Sr2OSe [R-3m] by PBE0@PBE => computed band gap E_g 3.77 eV
WTeSe, sheet by GGA-PBEsol => computed band gap E_g 1.42 eV
diamond cubic Si [#227] by GW (G0W0@PBE) => computed band gap E_g 1.13 eV; vs experiment: band gap = 1.1 eV (crystalline)
ordered GeS1.75Se0.25 [#160] by GGA-PBEsol (remark: doubtful: the gap is so narrow that the bands may be crossed or inverted) => computed band gap E_g 0.05 eV
w-BAs, (0001)-plane biaxial strain: +2% by GW (G0W0@PBE) => computed band gap E_g 1.64 eV; vs experiment: unstrained BAs (zincblende, F-43m): band gap = 1.82 eV
Ni4 Pd3 [#160], alternating spin-up and spin-down (11-20) planes by GGA-PBEsol => computed band gap E_g 0.00 eV
Bi2 Fe1 O6 Sc1 [#146], (0001)-plane biaxial strain: -2% by HSE => computed band gap E_g 3.27 eV
O9 Te1 W2 [#65], at 10 GPa by GGA-PBE => computed band gap E_g 0.67 eV
rock-salt BaSe [#225], at 0.5 GPa by GW (G0W0@PBE) => computed band gap E_g 2.96 eV; vs experiment: BaSe (NaCl type, Fm-3m) at ambient pressure: band gap = 3.42 eV (single crystal, 2 K, indirect, X conduction band to Γ valence band)
GdFeO3-type BaZrS3, (010)-plane biaxial strain: -1.5% by PBE0@PBE => computed band gap E_g 2.59 eV; vs experiment: unstrained BaZrS3 (distorted perovskite, Pnma): band gap = 1.83 eV (powder, diffuse reflectance and transmittance)
trigonal Te, (0001)-plane biaxial strain: +0.8% by HSE06+SOC (remark: doubtful: the step to a band edge, which was taken from another method's bands, may not hold here) => computed band gap E_g 0.25 eV; vs experiment: unstrained Te (P3221): band gap = 0.33 eV
Ge1 Pt1 [#194] by LDA => computed band gap E_g 0.00 eV; vs experiment: Ge1 Pt1 (Pnma): band gap = 0 eV (a metal, no gap)